Formula & Symmetry & Case & Functional & Remark & Volume [Å³/atom] & expt. \\
\hline
Zn₂AsBr & #3 & - & PBE+D3(BJ) & - & 22.7 & - \\
Pt$_2$Cu$_3$Al$_5$ & P4/mmm, tetragonal & -1.5% biaxial strain in the (001) plane & PET-OMat-S (machine-learned potential) & - & 13.8 & - \\
Li8HfO6 & R-3 & +1% biaxial strain in the (0001) plane & PBEsol & - & 9.0 & - \\
Ge2V2Te5 & P-3m1 & P-3m1 order with 0% unlike pairs & rVV10 & - & 27.4 & - \\
ordered Sn$_{0.5}$Ge$_{0.5}$Se & Pmc2$_1$, orthorhombic & -4.5% uniaxial strain along [100] & rVV10 & - & 26.8 & - \\
InB$_2$As$_3$ & Cmc2$_1$, orthorhombic & at 16 GPa & PBE & - & 15.5 & - \\
LaYO$_3$ & P3m1, trigonal & +4.5% biaxial strain in the (10-10) plane & LDA & - & 14.8 & - \\
Sr2Ta2O7 & Fd-3m & - & PBE & - & 14.1 & Sr2Ta2O7 (Cmc21): volume 13.84 Å³/atom (diffraction) \\
SrBi3 & Pm-3m & - & LDA & - & 30.0 & - \\
B2 MgAu & - & - & r2SCAN & - & 17.6 & volume 17.31 Å³/atom (diffraction) \\
wurtzite ZnSe & P63mc & - & r2SCAN & - & 22.7 & volume 22.39 Å³/atom (diffraction) \\
SnSi$_2$O$_6$ & C222, orthorhombic & - & MACE-MPA-0+D3(BJ) (machine-learned potential) & - & 16.2 & - \\
Zr$_2$TiS$_3$Se$_3$ & P3m1, trigonal & - & MACE-MPA-0+D3(BJ) (machine-learned potential) & - & 22.1 & - \\
BaNbAg2Sb4 & P4mm & - & PET-OMAD-S (machine-learned potential) & - & 24.7 & - \\
Cr$_3$NbN$_4$ & P4/mmm, tetragonal & - & revPBE & - & 9.8 & - \\
SnSi5C6 & P3m1 & at 4.5 GPa & PBE & - & 11.3 & - \\
Pb$_3$TiZr$_2$O$_9$ & Cmmm, orthorhombic & - & WC & - & 13.7 & - \\
ordered Hf$_{0.8}$Zr$_{0.2}$C & R-3m, rhombohedral & - & PET-OMat-S (machine-learned potential) & - & 12.6 & - \\
FeSe & Fm-3m & - & rev-vdW-DF2 & not the ground state & 16.5 & FeSe (P4/nmm): volume 19.65 Å³/atom (293 K, diffraction) \\
LiAgCSe$_3$ & Cc, monoclinic & at 3 GPa & PBEsol & - & 19.0 & - \\
CoRuCu$_4$ & P4/mmm, tetragonal & - & PBEsol & - & 13.7 & - \\
Na$_6$AsPSe$_8$ & P-4, tetragonal & - & PBE & - & 25.5 & - \\
InB$_2$N$_3$ & Cmcm, orthorhombic & at 4 GPa & rev-vdW-DF2 & - & 10.4 & - \\
Y$_2$Sc$_2$InGa$_2$N$_7$ & Imm2, orthorhombic & - & PET-OMAD-S (machine-learned potential) & - & 11.8 & - \\
Fe$_2$Co$_5$Ni & P4/mmm, tetragonal & -2% uniaxial strain along [001] & PET-OMat-S (machine-learned potential) & - & 11.0 & - \\
Ti$_2$NbMoC$_4$ & P2/m, monoclinic & - & optB86b-vdW & - & 10.4 & - \\
Nb2Ru4CuAl3 & Amm2 & +0.8% biaxial strain in the (010) plane & r2SCAN & - & 14.4 & - \\
Ga$_4$NPSb$_2$ & R3m, rhombohedral & at 1 GPa & r2SCAN & - & 21.8 & - \\
Ba$_2$SbI & P4/mmm, tetragonal & +1.6% biaxial strain in the (001) plane & PBE & - & 46.5 & - \\
Cd$_2$V$_4$O$_9$F$_2$ & Cm, monoclinic & - & PBE+U & - & 12.4 & - \\
Ga$_2$AlSbAs$_2$ & Pm, monoclinic & - & r2SCAN & - & 24.8 & - \\
PbCaH$_4$ & Pmn2$_1$, orthorhombic & - & SevenNet-l3i5 (machine-learned potential) & - & 13.2 & - \\